Mg5Pd10Si16 (F-43m): calculated and measured properties

Volume. Calculations give 16.05 Å³/atom with DFT (r2SCAN). In the lab it is 16.09 Å³/atom (diffraction).